Simulation summary

intermetallic Au$_2$Ag$_{12}$In$_5$ in C2/m / HSE06 hybrid DFT / calculated band gap 0.00 eV
Ba2Mg3Si4 in P-1, Sr substituting for Ba (14-fold site), 1 in 8 / HSE06 hybrid DFT / energy of substitution 0.20 eV
Y3IrPd2Al3 in P-62m, (10-10) surface, 6.0 Å film / r2SCAN+SOC / workfunction 2.89 eV
CuSe$_4$Ta$_4$Te$_4$ in I$\bar{4}$m2, neutral Te vacancy, supercell size: 26 atoms / r2SCAN meta-GGA (remark: doubtful: the average over energy may be far from the value at the Fermi level itself, and can even change the other way) / electronic density of states near the Fermi level (within about 0.4 eV) 0.409 states/eV per atom
uranium vanadium oxide (UV$_2$O$_6$) in P$\bar{3}$1m / HSE06 hybrid DFT / maximum local spin moment 1.176 Bohr magnetons
intermetallic CaLa$_2$Ag$_6$ in P6/mmm, neutral interstitial Ag, supercell size: 27 atoms / r2SCAN meta-GGA / electronic density of states near the Fermi level (within about 0.4 eV) 0.629 states/eV per atom
intermetallic Pt$_5$AgZn$_6$ in Cmmm, neutral Pt vacancy (site 2 of 3), 36-atom supercell, referenced to the pure elements / HSE06 hybrid DFT (remark: doubtful: it includes the strain energy of another functional's geometry) / ΔE$_f$ 1.73 eV
intermetallic AgIn$_6$Au$_5$Sn$_3$ in P1, neutral Sn-on-Au antisite defect (next to 1 Ag, 6 In and 1 Sn), supercell size: 30 atoms / DFT (PBEsol) / electronic density of states near the Fermi level (within about 0.4 eV) 0.334 states/eV per atom
Hf$_2$S$_6$SeTeZr$_2$ in Cm / r2SCAN+D3(BJ) / Se–neighbour distance averaged over the 3 closest atoms 2.668 Å / Te–neighbour distance averaged over the 3 closest atoms 2.889 Å
indium aluminum arsenide (In$_5$AlAs$_6$) in P31m, neutral As vacancy (site 3 of 3), supercell size: 36 atoms / HSE06 hybrid DFT / calculated largest E$_g$ near the Fermi energy 0.685 eV / calculated HOMO-LUMO energy gap ΔE$_{HL}$ 0.000 eV
scandium platinum telluride (Sc$_6$PtTe$_2$) in P31m, neutral interstitial N atom, supercell size: 27 atoms / r2SCAN meta-GGA / maximum host-atom displacement 0.332 Å
Y2IrSi2 in C2/m / DFT-LDA / electronic density of states near the Fermi level (within about 0.4 eV) 0.607 states/eV per atom
intermetallic BaPt$_2$InSn in P2$_1$/m / r2SCAN meta-GGA / electronic density of states near the Fermi level (within about 0.2 eV) 0.559 states/eV per atom
palladium silicide in P31m, Si-site In (site 2 of 2), 1/9 substitution / MACE-MPA-0 (machine-learned potential) / energy of substitution 0.59 eV
Br$_2$CaH$_2$O$_2$Pb in Cm, Br-site I (site 2 of 2), 1/8 substitution / r2SCAN meta-GGA / calculated largest E$_g$ near the Fermi energy 3.458 eV / calculated HOMO-LUMO energy gap ΔE$_{HL}$ 3.458 eV
francium palladium bromide (Fr$_2$PdBr$_6$) in Fm$\bar{3}$m, Pd-site Cu, 1/4 substitution / HSE06+SOC (remark: doubtful: the moment doesn't fit the electron count, so bands are partly filled on this k-mesh) / calculated largest E$_g$ near the Fermi energy 0.789 eV / net μ$_{spin}$ per cell 2.822 Bohr magnetons / maximum local spin moment 0.641 Bohr magnetons / magnitude of the largest atomic orbital magnetic moment 0.141 Bohr magnetons
Al$_3$As$_4$Ga$_2$Sb in Imm2 / r2SCAN meta-GGA / atomic volume 24.0 A^3/atom
Cu$_2$MgS$_4$Si in Pmn2$_1$, Cu-site Ag, 25% Ag doping / HSE06 hybrid DFT / calculated largest E$_g$ near the Fermi energy 2.951 eV / calculated HOMO-LUMO energy gap ΔE$_{HL}$ 2.951 eV [experiment: undoped Cu2MgS4Si (Pmn21): band gap 3.2 eV (powder, UV/Vis/NIR diffuse reflectance)]
intermetallic BaAgHgGa$_3$ in P6$_3$/mmc / r2SCAN-L / calculated band gap 0.00 eV
intermetallic Pd$_{13}$In$_3$ in Amm2, In-site Ga (next to 1 In and 11 Pd), 1/6 substitution / DFT (PBEsol) / energy of substitution -0.14 eV
intermetallic Ti$_8$Co$_7$Ir in I4/mmm / r2SCAN meta-GGA / atomic volume 13.6 A^3/atom
Cu$_2$Ga$_2$S$_3$Se$_2$Zn in Cm / r2SCAN meta-GGA / crystallographic density D$_x$ 4.858 g/cm³ / mean nearest-neighbor separation 2.316 Å / a-axis lattice constant 19.90 Å / unit cell dimension b 3.824 Å / cell length c 5.475 Å / conventional unit cell angle β 105.9 degrees
(100)-oriented intermetallic SrMgPt$_2$Sn surface in I$\bar{4}$m2, t$_{film}$ = 4.3 Å / HSE06 hybrid DFT / workfunction 3.08 eV
calcium tellurate in I4$_1$/a, neutral O vacancy, 24-atom supercell, referenced to the pure elements / DFT-LDA (remark: doubtful: it includes the strain energy of another functional's geometry) / ΔE$_f$ 1.57 eV